DFT results

Task: estimate the GGA-PBEsol result for MgB₄ [Pnma, orthorhombic] (under biaxial strain of +3.6% in the (001) plane).
Answer: theoretical smallest direct gap 0.423 eV

Task: estimate the SevenNet-l3i5 (machine-learned potential) result for CsRbSnF₆ [P312, trigonal].
Answer: volume 25.0 Å³ per atom

Task: estimate the AM05 result for NaBaCdBi [F-43m].
Answer: volume 32.9 Å³ per atom

Measurements on unstrained Ag2GeS3 (Cmc21) find a band gap of 1.98 eV (optical absorption edge).
Task: estimate the evGW0@r2SCAN result for Ag₂GeS₃ [Cmc2₁, orthorhombic] (under biaxial strain of +0.8% in the (100) plane).
Answer: theoretical band gap 1.74 eV

Q: What does OFR2 give for Ca₄Cu₃Zn [Pmm2, orthorhombic] (remark: doubtful: it includes the strain energy of another functional's geometry)?
A: The formation energy is -0.13 eV per atom.

Task: estimate the CHGNet 0.3.0+D3(BJ) (machine-learned potential) result for SbAlCl6 [C2/m] (+1% biaxial strain in the (010) plane, other dimensions held).
Answer: energy relative to the unstrained cell 0.443 meV/atom and mean in-plane stress, positive in tension 0.256 GPa

Task: estimate the MACE-MPA-0 (machine-learned potential) result for Mg₂PtO₄ [Cmmm, orthorhombic].
Answer: formation energy -1.95 eV per atom

Q: What does SevenNet-l3i5 (machine-learned potential) give for Mn3CuAl4 [Pmmm]?
A: The bulk modulus is 142 GPa.

Q: What does GGA-PBEsol give for YCu₂GeP [I4mm, tetragonal]?
A: The volume is 15.5 Å³ per atom.

Task: estimate the GGA-PBEsol result for RhAu₃Cu₄ [I4/mmm, tetragonal] (remark: doubtful).
Answer: lattice constant a 3.999 Å

Q: What does r2SCAN meta-GGA give for cubic HgTe [F4̄3m, cubic]?
A: The energy relative to the P42/mnm structure is -46.17 meV/atom.

Task: estimate the GGA-PBEsol result for ScAgCu₂F₈ [I4̄, tetragonal].
Answer: largest spin moment on one atom 0.660 μB

Task: estimate the GGA-PBEsol result for Ga2Al4N3P3 [P3m1] (remark: without LO-TO splitting).
Answer: highest zone-center phonon 735 cm⁻¹

Task: estimate the GGA-PBEsol result for TiPtAl₂ [P4/mmm, tetragonal].
Answer: formation energy -0.71 eV per atom

Q: What does GGA-PBEsol give for Ni₅Cu [P6̄m2, hexagonal] (under biaxial strain of -0.75% in the (0001) plane)?
A: The volume is 10.4 Å³ per atom.

Q: What does MACE-MPA-0 (machine-learned potential) give for Ti₃Co₅ [Cmmm, orthorhombic] (+0.5% strain applied along the [001] axis)?
A: The energy relative to the unstrained cell is 0.165 meV/atom and the uniaxial stress, positive in tension is 0.861 GPa.